Simulation summary

We ran r2SCAN meta-GGA on Y<sub>3</sub>Ni<sub>2</sub>GaAl<sub>8</sub> (Immm, no. 71) (nonmagnetic calculation) and found that its volume is 18.0 Å³/atom. We ran HSE06 hybrid DFT on Ti<sub>2</sub>GeO<sub>6</sub> (Ibam, no. 72) and found that its volume is 19.7 Å³/atom. When InTe<sub>2</sub>Se (P2<sub>1</sub>/c, no. 14) is calculated with r²SCAN+rVV10, the volume is 31.4 Å³/atom. In the lab, TeO2 (Pbca) shows a volume of 15.36 Å³/atom (diffraction). When β-tellurium dioxide (Pbca, no. 61) is calculated with r²SCAN+D4, the volume is 15.4 Å³/atom. We ran r²SCAN+rVV10 on Sr<sub>2</sub>PdGe (Amm2, no. 38) and found that its volume is 28.5 Å³/atom. We ran r2SCAN meta-GGA on CaCu<sub>6</sub>Ge<sub>2</sub> (P4/mmm, no. 123) and found that its volume is 14.7 Å³/atom. When Zn<sub>3</sub>Ni<sub>36</sub>VO<sub>40</sub> (P-1, no. 2) is calculated with HSE06 hybrid DFT, the volume is 9.2 Å³/atom. When RbLiSnF<sub>6</sub> (P-31c, no. 163) is calculated with r²SCAN+rVV10, the volume is 16.4 Å³/atom. We ran r2SCAN meta-GGA on Fe<sub>2</sub>CoAl (P4/nmm, no. 129) and found that its volume is 11.7 Å³/atom. When Tl<sub>2</sub>CdTe<sub>2</sub> (P2<sub>1</sub>/c, no. 14) is calculated with r2SCAN meta-GGA, the volume is 34.9 Å³/atom. We ran r2SCAN meta-GGA on Hf4TiRhSb2 (I4/mcm) (no spin) and found that its volume is 20.1 Å³/atom. We ran r²SCAN+rVV10 on Mg<sub>5</sub>Rh<sub>3</sub> (P4/mmm, no. 123) and found that its volume is 16.1 Å³/atom.